DFT results

Calculations on the orthorhombic CS2(0 0 1) surface (Cmce) with r2SCAN+rVV10 yield an E_vac − E_VBM of 6.51 eV.
With r²SCAN, we obtain for cubic GaGeV6 (Pm-3) a degree of elongation of the equilibrium particle shape of 1, a degree of flatness of the equilibrium particle shape of 1, a mean specific surface energy of the Wulff polyhedron of 2.208 J m⁻², a nanoparticle formation energy (size 5 nm) of -0.075 eV/atom and a sphericity of the Wulff shape of 0.97.
With r2SCAN+rVV10, we obtain for trigonal Mg2Sb2Sr (P-3m1) a K_0 of 43 GPa.
Calculations on tetragonal La10Se19 (P42/n) with r2SCAN+rVV10 yield a heat of formation of -2.10 eV/atom.
With DD-r2SCANH with spin-orbit coupling, we obtain for cubic ordered Ga0.25Al0.75As (I-43m) a theoretical VBM–CBM gap of 2.19 eV. In the lab, Ga0.25Al0.75As (alloy, F-43m) shows a band gap of 2.0 eV (300 K, indirect, Schottky barrier photoresponse).
With r²SCAN, we obtain for rhombohedral MoO12Sc6 (R-3) a K_0 of 179 GPa.
With r2SCAN+rVV10, we obtain for tetragonal BPSi2 (I-42d) a theoretical density of 2.69 g/cc, a decomposition energy ΔE_d (compound minus competing phases) of 36 meV per atom and a cohesive energy per atom of 5.08 eV/atom.
Calculations on hexagonal GaInS3 (P61) with HSE06 yield a theoretical VBM–CBM gap of 3.20 eV. Measurements on GaInS3 (P61) find a band gap of 2.73 eV (imaging spectroscopic ellipsometry).
With HSE06, we obtain for tetragonal BaBe2N2 (I4/mcm) a theoretical min. direct gap of 2.38 eV and a theoretical E_gap with SO coupling of 2.32 eV.
With r²SCAN, we obtain for AsCNb2 MAX phase a heat of formation of -0.75 eV/atom.
Calculations on the rhombohedral AlFe6Ge(11-23) surface (R-3m) with r²SCAN yield a surface energy per unit area of 1.97 J m⁻².
With r²SCAN, we obtain for hexagonal BFe4Lu (P6/mmm) a heat of formation of -0.19 eV/atom.
Calculations on the rhombohedral F6MgPb(01-12) surface (R-3) with r²SCAN yield a surface energy per unit area of 0.64 J m⁻².
With LDA, we obtain for vulcanite (CuTe) (Pmmn) an average volume per atom of 21.2 Å³ per atom. Experiment gives it a volume of 21.37 Å³/atom (diffraction).
With r2SCAN+U, we obtain for rhombohedral Al3CoO6 (R3) an average volume per atom of 8.5 Å³ per atom.
With r²SCAN, we obtain for the hexagonal Ga3Hf3Nb2(10-12) surface (P63/mcm) a vacuum work function of 4.25 eV.
With r²SCAN, we obtain for the rhombohedral MoO6Sr3(12-32) surface (R-3) a surface energy per unit area of 0.88 J m⁻².
Calculations on Lu3GeSe2 (Immm) with r2SCAN+rVV10 yield a K_0 of 84 GPa.
With r²SCAN, we obtain for the (01-18) surface of Ba3Ru2O9 (R-3m) a vacuum work function of 4.93 eV.
With r2SCAN+rVV10, we obtain for Sr3Ga2As4 (C2/c) an average volume per atom of 26.7 Å³ per atom.
Calculations on orthorhombic B2NbTi (Amm2) with r²SCAN yield a degree of elongation of the equilibrium particle shape of 1.04, a degree of flatness of the equilibrium particle shape of 1.07, an area fraction of the dominant facet family in the Wulff shape of 39 %, a mean specific surface energy of the Wulff polyhedron of 3.113 J m⁻², a nanoparticle formation energy (size 5 nm) of -0.608 eV/atom and a sphericity of the Wulff shape of 0.94.
Calculations on the monoclinic ordered Hf2.5Zr1.5N(2 0 1) surface (C2/m) with r²SCAN yield a surface energy per unit area of 1.89 J m⁻².
Calculations on hexagonal B3Ni7 (P63mc) (temperature: 300) with self-consistent phonons (a learned potential corrected by r2SCAN, on DFT's structure as the potential relaxed it when warm) yield a SCPH lowest static phonon frequency of the superlattice at 300 K with an interatomic potential corrected to the r2SCAN level of 56 cm^-1, a static ω of the softest cell-doubling phonon (T = 300 K, SCPH, r²SCAN-corrected ML potential) of 61 cm^-1, a static frequency of the lowest Γ-point optical phonon at 300 K from SCPH with an r2SCAN-corrected potential of 56 cm^-1, a σ^A (300 K, SCPH, r²SCAN-corrected MLIP, incl. zero-point motion) of 0.24, a SCPH atomic volume at 300 K using an r2SCAN-corrected potential of 9.04 Å³ per atom and a vibrational free energy F_vib at T = 300 K (SCPH, r²SCAN-corrected ML potential) of 23.6 meV per atom.
Calculations on the (11-20) surface of Zn2GeO4 (R-3) with r²SCAN yield a surface energy per unit area of 1.04 J m⁻².